Computed values

cubic LiRh2Ge [Fm-3m, No. 225] by DFT-r2SCAN (remark: metallic, and in good metals electrons carry most of the heat) => electronic thermal conductivity from the Wiedemann–Franz law at 300 K 210 W m⁻¹ K⁻¹, K/G 1.86, longitudinal sound velocity 5.85 km/s, vt 3.27 km/s, mean sound velocity vm 3.64 km/s, θ_Debye 466 K, minimum lattice thermal conductivity κ_min 1.3 W m⁻¹ K⁻¹
orthorhombic Zr3ZnO [Cmcm, No. 63] by DFT-r2SCAN (remark: metallic, and in good metals electrons carry most of the heat) => electronic thermal conductivity from the Wiedemann–Franz law at 300 K 13 W m⁻¹ K⁻¹, K/G 1.76, longitudinal sound velocity 6.01 km/s, vt 3.42 km/s, mean sound velocity vm 3.80 km/s, θ_Debye 440 K, minimum lattice thermal conductivity κ_min 1.1 W m⁻¹ K⁻¹
tetragonal BaCuGe3 [I4mm, No. 107] by DFT-r2SCAN (remark: metallic, and in good metals electrons carry most of the heat) => electronic thermal conductivity from the Wiedemann–Franz law at 300 K 49 W m⁻¹ K⁻¹, K/G 1.59, longitudinal sound velocity 4.29 km/s, vt 2.51 km/s, mean sound velocity vm 2.78 km/s, θ_Debye 299 K, minimum lattice thermal conductivity κ_min 0.68 W m⁻¹ K⁻¹
tetragonal Ta8W [I4/mmm, No. 139] by DFT-r2SCAN (remark: metallic, and in good metals electrons carry most of the heat) => electronic thermal conductivity from the Wiedemann–Franz law at 300 K 40 W m⁻¹ K⁻¹, K/G 2.90, longitudinal sound velocity 4.29 km/s, vt 2.08 km/s, mean sound velocity vm 2.34 km/s, θ_Debye 267 K, minimum lattice thermal conductivity κ_min 0.69 W m⁻¹ K⁻¹
orthorhombic CaRh2B2 [Fddd, No. 70] by DFT-r2SCAN (remark: metallic, and in good metals electrons carry most of the heat) => electronic thermal conductivity from the Wiedemann–Franz law at 300 K 19 W m⁻¹ K⁻¹, K/G 2.83, longitudinal sound velocity 6.21 km/s, vt 3.04 km/s, mean sound velocity vm 3.42 km/s, θ_Debye 419 K, minimum lattice thermal conductivity κ_min 1.2 W m⁻¹ K⁻¹
tetragonal Fe3Pt4Ag [P4/mmm, No. 123] by DFT-r2SCAN (remark: metallic, and in good metals electrons carry most of the heat) => electronic contribution to the thermal conductivity (WF law, PBEsol, 300 K) 140 W m⁻¹ K⁻¹, K/G 2.91, longitudinal sound velocity 4.38 km/s, vt 2.12 km/s, mean sound velocity vm 2.39 km/s, θ_Debye 291 K, minimum lattice thermal conductivity κ_min 0.81 W m⁻¹ K⁻¹
hexagonal HfCuZn [P-6m2, No. 187] by DFT-r2SCAN (remark: metallic, and in good metals electrons carry most of the heat) => electronic contribution to the thermal conductivity (WF law, PBEsol, 300 K) 22 W m⁻¹ K⁻¹, K/G 2.51, longitudinal sound velocity 4.21 km/s, vt 2.15 km/s, mean sound velocity vm 2.41 km/s, θ_Debye 286 K, minimum lattice thermal conductivity κ_min 0.76 W m⁻¹ K⁻¹
YPd6Ga [P4/mmm] by DFT-r2SCAN (remark: metallic, and in good metals electrons carry most of the heat) => electronic thermal conductivity from the Wiedemann–Franz law at 300 K 26 W m⁻¹ K⁻¹, K/G 3.29, longitudinal sound velocity 4.55 km/s, vt 2.12 km/s, mean sound velocity vm 2.38 km/s, θ_Debye 282 K, minimum lattice thermal conductivity κ_min 0.77 W m⁻¹ K⁻¹
Ta2VB4 [Immm] by DFT-r2SCAN (remark: metallic, and in good metals electrons carry most of the heat) => electronic thermal conductivity from the Wiedemann–Franz law at 300 K 55 W m⁻¹ K⁻¹, K/G 1.33, longitudinal sound velocity 7.31 km/s, vt 4.48 km/s, mean sound velocity vm 4.94 km/s, θ_Debye 687 K, minimum lattice thermal conductivity κ_min 2.0 W m⁻¹ K⁻¹
Nb4InSiC2 [P-6m2] by DFT-r2SCAN (remark: metallic, and in good metals electrons carry most of the heat) => electronic thermal conductivity from the Wiedemann–Franz law at 300 K 22 W m⁻¹ K⁻¹, K/G 1.97, longitudinal sound velocity 6.46 km/s, vt 3.56 km/s, mean sound velocity vm 3.97 km/s, θ_Debye 480 K, minimum lattice thermal conductivity κ_min 1.2 W m⁻¹ K⁻¹
monoclinic Y4GaPS2 [P2/m, No. 10] by DFT-r2SCAN (remark: metallic, and in good metals electrons carry most of the heat) => electronic thermal conductivity from the Wiedemann–Franz law at 300 K 23 W m⁻¹ K⁻¹, K/G 1.55, longitudinal sound velocity 5.61 km/s, vt 3.30 km/s, mean sound velocity vm 3.66 km/s, θ_Debye 384 K, minimum lattice thermal conductivity κ_min 0.84 W m⁻¹ K⁻¹
hexagonal CaNi3Zn2 [P6/mmm, No. 191] by DFT-r2SCAN (remark: metallic, and in good metals electrons carry most of the heat) => electronic contribution to the thermal conductivity (WF law, PBEsol, 300 K) 67 W m⁻¹ K⁻¹, K/G 1.94, longitudinal sound velocity 5.41 km/s, vt 2.99 km/s, mean sound velocity vm 3.33 km/s, θ_Debye 406 K, minimum lattice thermal conductivity κ_min 1.1 W m⁻¹ K⁻¹
orthorhombic NiPdGe2 [Pmc21, No. 26] by DFT-r2SCAN (remark: metallic, and in good metals electrons carry most of the heat) => electronic thermal conductivity from the Wiedemann–Franz law at 300 K 48 W m⁻¹ K⁻¹, K/G 2.35, longitudinal sound velocity 5.05 km/s, vt 2.63 km/s, mean sound velocity vm 2.94 km/s, θ_Debye 358 K, minimum lattice thermal conductivity κ_min 0.96 W m⁻¹ K⁻¹
orthorhombic YAlSi [Cmcm, No. 63] by DFT-r2SCAN (remark: metallic, and in good metals electrons carry most of the heat) => electronic thermal conductivity from the Wiedemann–Franz law at 300 K 47 W m⁻¹ K⁻¹, K/G 1.36, longitudinal sound velocity 6.75 km/s, vt 4.11 km/s, mean sound velocity vm 4.54 km/s, θ_Debye 502 K, minimum lattice thermal conductivity κ_min 1.1 W m⁻¹ K⁻¹
ScZrRh6 [P4/mmm] by DFT-r2SCAN (remark: metallic, and in good metals electrons carry most of the heat) => electronic thermal conductivity from the Wiedemann–Franz law at 300 K 50 W m⁻¹ K⁻¹, K/G 2.05, longitudinal sound velocity 5.86 km/s, vt 3.18 km/s, mean sound velocity vm 3.55 km/s, θ_Debye 429 K, minimum lattice thermal conductivity κ_min 1.1 W m⁻¹ K⁻¹
Mg2IrAl3 [P63/mmc] by DFT-r2SCAN (remark: metallic, and in good metals electrons carry most of the heat) => electronic thermal conductivity from the Wiedemann–Franz law at 300 K 29 W m⁻¹ K⁻¹, K/G 1.78, longitudinal sound velocity 5.94 km/s, vt 3.36 km/s, mean sound velocity vm 3.74 km/s, θ_Debye 436 K, minimum lattice thermal conductivity κ_min 1.1 W m⁻¹ K⁻¹
rhombohedral La2Rh3Al [R-3m, No. 166] by DFT-r2SCAN (remark: metallic, and in good metals electrons carry most of the heat) => electronic thermal conductivity from the Wiedemann–Franz law at 300 K 28 W m⁻¹ K⁻¹, K/G 2.80, longitudinal sound velocity 4.41 km/s, vt 2.17 km/s, mean sound velocity vm 2.44 km/s, θ_Debye 271 K, minimum lattice thermal conductivity κ_min 0.68 W m⁻¹ K⁻¹
tetragonal ScZrInGa [P4mm, No. 99] by DFT-r2SCAN (remark: metallic, and in good metals electrons carry most of the heat) => electronic thermal conductivity from the Wiedemann–Franz law at 300 K 18 W m⁻¹ K⁻¹, K/G 2.19, longitudinal sound velocity 4.70 km/s, vt 2.50 km/s, mean sound velocity vm 2.79 km/s, θ_Debye 305 K, minimum lattice thermal conductivity κ_min 0.72 W m⁻¹ K⁻¹
orthorhombic V2C by DFT-r2SCAN (remark: metallic, and in good metals electrons carry most of the heat) => electronic thermal conductivity from the Wiedemann–Franz law at 300 K 15 W m⁻¹ K⁻¹, K/G 2.09, longitudinal sound velocity 8.54 km/s, vt 4.62 km/s, mean sound velocity vm 5.15 km/s, θ_Debye 694 K, minimum lattice thermal conductivity κ_min 2.0 W m⁻¹ K⁻¹ [experimental value: VC0.5 (alloy, orthorhombic, Pbcn): Debye temperature 490 K (calorimetric)]
tetragonal Sc5CS4 [I4/m, No. 87] by DFT-r2SCAN (remark: metallic, and in good metals electrons carry most of the heat) => electronic thermal conductivity from the Wiedemann–Franz law at 300 K 30 W m⁻¹ K⁻¹, K/G 1.45, longitudinal sound velocity 7.51 km/s, vt 4.50 km/s, mean sound velocity vm 4.98 km/s, θ_Debye 579 K, minimum lattice thermal conductivity κ_min 1.4 W m⁻¹ K⁻¹
L12 MgPt3 by DFT-r2SCAN (remark: metallic, and in good metals electrons carry most of the heat) => electronic thermal conductivity from the Wiedemann–Franz law at 300 K 56 W m⁻¹ K⁻¹, K/G 2.39, longitudinal sound velocity 4.38 km/s, vt 2.27 km/s, mean sound velocity vm 2.54 km/s, θ_Debye 305 K, minimum lattice thermal conductivity κ_min 0.81 W m⁻¹ K⁻¹
alpha-Zr [P63/mmc] by DFT-r2SCAN (remark: metallic, and in good metals electrons carry most of the heat) => electronic thermal conductivity from the Wiedemann–Franz law at 300 K 17 W m⁻¹ K⁻¹, K/G 2.32, longitudinal sound velocity 4.83 km/s, vt 2.53 km/s, mean sound velocity vm 2.83 km/s, θ_Debye 294 K, minimum lattice thermal conductivity κ_min 0.67 W m⁻¹ K⁻¹ [experimental value: longitudinal speed of sound 4650 m/s, or 4.65 km/s (hexagonal, 298 K), transverse speed of sound 2250 m/s (hexagonal, 298 K), mean speed of sound 2.692 km/s (polycrystal, 298 K, Debye average of ultrasonic velocities), Debye temperature 291 K (calorimetric, low-temperature limit)]
La4Zn2O [I4/mmm] by DFT-r2SCAN (remark: metallic, and in good metals electrons carry most of the heat) => electronic thermal conductivity from the Wiedemann–Franz law at 300 K 14 W m⁻¹ K⁻¹, K/G 2.58, longitudinal sound velocity 3.77 km/s, vt 1.90 km/s, mean sound velocity vm 2.13 km/s, θ_Debye 212 K, minimum lattice thermal conductivity κ_min 0.47 W m⁻¹ K⁻¹
La2InSi [Amm2] by DFT-r2SCAN (remark: metallic, and in good metals electrons carry most of the heat) => electronic thermal conductivity from the Wiedemann–Franz law at 300 K 6.8 W m⁻¹ K⁻¹, K/G 1.63, longitudinal sound velocity 4.27 km/s, vt 2.48 km/s, mean sound velocity vm 2.75 km/s, θ_Debye 265 K, minimum lattice thermal conductivity κ_min 0.54 W m⁻¹ K⁻¹